Simulation summary

Calculations on Ga2AlP3 (space group P3m1) with a model fitted to full electron-phonon transport (PBEsol, on bands fitted to HSE06's, with spin-orbit coupling) yield a highest direction-averaged hole power factor (PF), modeled by a fit to full matrix elements of 26 μW/(cm K²).
Calculations on GeSi2N4 (space group #11) with r²SCAN yield an atomic volume of 11 Å^3/atom.
With HSE06 with independent particles, we obtain for Mn3TaO8 (space group P1) (wavelength: 193) an optical absorption coefficient at 193 nm (HSE06 bands) of 99.63 per μm and a HSE06 high-frequency dielectric constant in the independent-particle approximation of 5.92.
Calculations on LiSrYH4F2 (space group I4mm) with HSE06 yield a computed direct band gap of 2.95 eV.
With r²SCAN, we obtain for ZnAl2SnN4 (space group #121) a B0 of 181 GPa.
With strained cells' levels (r²SCAN, without spin-orbit coupling), we obtain for ordered PbTe0.5Se0.5 (space group #166) (temperature: 900, bands: hse06, carriers: electrons, doping: 19) a conduction-band deformation potential of 2.4 eV.
With PBEsol, we obtain for Y2Au6Cd (space group #139) a theoretical density of 13.90 g/cc, an energy relative to the most stable decomposition products of 54 meV atom⁻¹ and an electronic density of states at the Fermi level N(EF) of 0.31 per eV per atom.
With r²SCAN+rVV10, we obtain for Zn2(BF4)As (space group #5) a computed bandgap of 3.0 eV.
With r²SCAN, we obtain for Li6La3Bi3Te4O24 (space group #214) a theoretical density of 6.47 g/cc, an energy relative to the most stable decomposition products of 1 meV atom⁻¹ and a cohesive energy per atom of 4.66 eV atom⁻¹.
With perturbation theory (r²SCAN+U), we obtain for scheelite-type lead tungsten oxide (temperature: 900, bands: hse06, carriers: electrons, doping: 19) an electronic contribution to the dielectric constant as entered in AMSET of 4.6.
Calculations on SrCo2Al9 (space group #191) with r²SCAN yield a net magnetic moment μ of 0.0 μB/atom.
With r²SCAN, we obtain for Cs4MgBi2 (space group #140) a theoretical density of 4.60 g/cc, an energy relative to the most stable decomposition products of 92 meV atom⁻¹, a cohesive energy per atom of 1.75 eV atom⁻¹ and an electronic density of states at the Fermi level N(EF) of 0.66 per eV per atom.
Calculations on B5CN4 (space group #71) with r²SCAN yield a formation enthalpy of -1.0 eV atom⁻¹.
With optB86b-vdW, we obtain for LaBi2Te4I (space group #156) a computed bandgap of 1.0 eV.
With r²SCAN+U, we obtain for Cu2MgO4 (space group I41/a) a shear modulus μ of 71 GPa and an elastic modulus (E) of 183 GPa.
Calculations on Cs2PbSi (space group #110) with r²SCAN yield a B0 of 12 GPa.
Calculations on D03 TaW3 (spin-orbit: if heavy) with the bands' velocities (r²SCAN, with PBEsol's spin-orbit correction) yield an unscreened free-carrier plasma energy (r2SCAN meta-GGA, any SOC correction included) of 6.60 eV.
Calculations on CaFeSb4O12 (space group #2) with r²SCAN+U yield a shear modulus μ of 51 GPa and an elastic modulus (E) of 133 GPa.
Calculations on PrNi12B6 (space group #36) with r²SCAN, from the optical spectrum yield a plasma frequency of the conduction electrons of 2.39 eV.
Calculations on a (11-20)-oriented surface of Ni5Be4Si2 (space group #164) (NSP calculation) with r²SCAN yield a surface energy per unit area of 2.1 J/m².
Calculations on Ti3B3N (space group #63) (spin-orbit: if heavy) with phonons alone in r²SCAN, at 300 K yield a ρph(300 K) from r2SCAN with any SOC correction of 36.13 uOhm cm and a conduction-electron mean free path at room temperature calculated with r2SCAN plus any correction for spin-orbit interaction of 7.2 nm.
Experiment gives MgTe (P63mc) a volume of 33.00 Å³/atom (diffraction). With HSE06+D3, we obtain for magnesium telluride (space group #160) an atomic volume of 32 Å^3/atom.
With r²SCAN+rVV10, we obtain for Sc5Bi4Te (space group #87) a shear modulus μ of 39 GPa and an elastic modulus (E) of 99 GPa.
With Boltzmann equation in r²SCAN+rVV10, we obtain for ordered BeTe0.8Se0.2 (space group #119) (temperature: 300) an isotropically averaged lattice contribution to the thermal conductivity at room temperature (vdW-corrected r2SCAN) of 41.3 W/(m K), a lattice contribution to the thermal conductivity along the least conducting axis at room temperature, calculated by solving the BTE with the r²SCAN functional of 27.42 W/(m K), a lattice thermal conductivity anisotropy ratio κ_max/κ_min at room temperature (BTE, r2SCAN) of 1.76, an average relative linewidth ⟨Γ/ω⟩ at room temperature from the r2SCAN phonon Boltzmann equation of 0.30 % and a coherence fraction κC/(κP + κC) at room temperature from r2SCAN BTE calculations of 0.32 %.
Calculations on a (110)-oriented surface of BiAuTe (space group #15) with r²SCAN+rVV10 yield an ionization potential of 4.7 eV.
With r²SCAN+U, we obtain for K2Cu3(SeO3)4 (space group #2) a shear modulus μ of 11 GPa and an elastic modulus (E) of 29 GPa.
With r²SCAN+U, we obtain for CaMn2O3 (space group #164) a shear modulus μ of 67 GPa and an elastic modulus (E) of 174 GPa.
Calculations on L21 Ni2ZnGe with r²SCAN yield a shear modulus μ of 43 GPa and an elastic modulus (E) of 119 GPa.
With r²SCAN+rVV10, we obtain for As2Te2Se (space group #166) a net magnetic moment μ of 0.0 μB/atom.
Calculations on Pt2Te3 (space group #166) with r²SCAN+D4 yield a B0 of 61 GPa.
Calculations on Ag2CdSnTe4 (space group #82) (temperature: 300) with Boltzmann equation in PET-MAD, on a structure that the potential relaxed and DFT didn't yield a ratio of coherences' conductivity κC to total lattice thermal conductivity at room temperature (Boltzmann equation, machine-learned force field) of 7.41 %, a τ_4ph⁻¹/τ_tot⁻¹ for heat-carrying phonons at room temperature (machine-learned potential, Boltzmann equation) of 29.3 %, a phonon MFP at 50% of cumulative κL at room temperature from the Boltzmann transport equation with an MLIP of 59.5 nm, a phonon thermal conductivity along a at room temperature from the BTE with MLIP force constants of 1.20 W/(m K), a b-axis lattice thermal conductivity at room temperature (machine-learned interatomic potential, phonon BTE) of 1.20 W/(m K) and a MLIP-based BTE lattice thermal conductivity along c at room temperature of 1.21 W/(m K).
With r²SCAN, we obtain for a (100)-oriented surface of Li2BaW2O8 (space group #15) a surface energy per unit area of 0.3 J/m².